DFT results

With DFT-LDA, we obtain for Ga5AlSb6 (space group #157) a calculated minimum direct band gap of 0.155 eV.

Calculations on TaSbMo2O11 (space group #160) with r2SCAN+rVV10 yield a calculated minimum direct band gap of 3.358 eV.

With rSCAN, we obtain for Tl3AsS3 (space group #160) (+2% (11-20) biaxial strain, out-of-plane dimension fixed) a calculated minimum direct band gap of 1.177 eV.

With HSE03, we obtain for ZrSi2O6 (space group #21) (4 GPa) a calculated minimum direct band gap of 6.720 eV.

Calculations on zinc-blende AlP with HSE06@PBE yield a calculated minimum direct band gap of 3.971 eV. When it is measured, the smallest direct gap is 3.62 eV (experimental value from Madelung's handbook).

Calculations on Mg6S5Se (space group #156) (+2% (10-10) biaxial strain, out-of-plane dimension fixed) with PBE0@PBE yield a calculated minimum direct band gap of 4.190 eV.

Calculations on NaBaTiBiO6 (space group F-43m) with r2SCAN0 yield a calculated minimum direct band gap of 3.212 eV.

With HSE06 hybrid DFT, we obtain for Sr3HfTiO7 (space group #107) (biaxial ε∥ = +2%, (110) plane) a calculated minimum direct band gap of 3.576 eV.

Calculations on WMo3Se2Te6 (space group #156) (+4.5% (0001) biaxial strain, out-of-plane dimension fixed) with GGA-PBEsol (remark: doubtful: the gap is so narrow that the bands may be crossed or inverted) yield a calculated minimum direct band gap of 0.377 eV.

Calculations on Sc2InGaO6 (space group #164) with GW (G₀W₀@PBEsol) yield a calculated minimum direct band gap of 3.220 eV.

With GGA-PBEsol, we obtain for hexagonal GaN (biaxial ε∥ = +1%, (0001) plane) a calculated minimum direct band gap of 1.803 eV. Experiment gives unstrained GaN (hexagonal, P63mc) a band gap of 3.4 eV.

Calculations on HfZr2TiO8 (space group #8) with mBJ yield a calculated minimum direct band gap of 3.973 eV.

Calculations on LaYF6 (space group P2/m) with PW91 yield a calculated minimum direct band gap of 6.597 eV.

With HSE06@PBE, we obtain for BeZn3O4 (space group #156) a calculated minimum direct band gap of 3.147 eV.

With HSE06@PBE, we obtain for InGaS2 (space group #156) (in the unit cell of InGaSe2) a calculated minimum direct band gap of 1.229 eV.

With HSE06@PBE, we obtain for AlGa2N3 (space group #156) a calculated minimum direct band gap of 3.631 eV. Experimentally, AlGa2N3 (alloy, P63mc) has a band gap of 4.09 eV (film, photoluminescence peak).

Calculations on CSi2N4 (space group #11) (+1% uniaxial deformation along [010]) with HSE06@PBE yield a calculated minimum direct band gap of 3.776 eV.

With HSE06@PBE, we obtain for NaLiTaNbO6 (space group #5) (-1.5% strain along [001], no Poisson relaxation) a calculated minimum direct band gap of 5.933 eV.

Calculations on In2AlGaP3As (space group #38) with DFT-LDA yield a calculated minimum direct band gap of 0.678 eV.

Calculations on Ga5P2As3 (space group Imm2) with GGA-PBEsol yield a calculated minimum direct band gap of 0.927 eV. Measurements on GaAs0.6P0.4 (alloy, F-43m) find a band gap of 1.91 eV (300 K).

Calculations on ZrSi3O8 (space group #10) with GGA-PBE yield a calculated minimum direct band gap of 1.093 eV.

Calculations on V2O5 (space group #55) with PBE0 yield a calculated minimum direct band gap of 3.184 eV. Measurements on V2O5 (Pmmn) find a smallest direct gap of 2.3 eV (powder, diffuse reflectance).

Calculations on R-Nb2O5 (+2% uniaxial deformation along [100]) with HSE06@PBE yield a calculated minimum direct band gap of 4.715 eV. Experimentally, unstrained Nb2O5 (orthorhombic, Pbam) has a band gap of 3.5 eV.

With DFT-LDA, we obtain for 2H-SiC a calculated minimum direct band gap of 3.910 eV. Experimentally, SiC (cubic, F-43m) has a smallest direct gap of 6.0 eV (300 K).

With DFT-LDA, we obtain for trigonal Se (remark: doubtful: it relaxed to a cell whose proportions differ from the given one's by over 8%) a calculated minimum direct band gap of 0.239 eV. In experiments on it, the smallest direct gap is 1.95 eV (at an unstated temperature).

With HSE06 hybrid DFT, we obtain for Cs2Pb2Cl3I3 (space group #115) (1.5 GPa) a calculated minimum direct band gap of 2.466 eV.

With DFT-LDA, we obtain for Ta2NbAsO10 (space group #38) a calculated minimum direct band gap of 3.108 eV.

With GGA-PBEsol, we obtain for α-Si3N4 (biaxial ε∥ = -1%, (11-20) plane) a calculated minimum direct band gap of 4.499 eV. Experimentally, unstrained Si3N4 (P31c) has an optical gap of 5.6 eV (powder, diffuse reflectance edge).

With HSE06+D3(BJ), we obtain for CaGeCS (space group Pmm2) a calculated minimum direct band gap of 1.551 eV.

With HSE06@PBE, we obtain for Na3LiS4 (space group #164) a calculated minimum direct band gap of 2.426 eV.

With HSEsol, we obtain for ZrSiC2 (space group #186) a calculated minimum direct band gap of 1.222 eV.

Calculations on MgZnO2 (space group #115) with DFT-LDA yield a calculated minimum direct band gap of 2.045 eV. As measured, MgZnO2 (alloy, P63mc) has a band gap of 4.5 eV (film).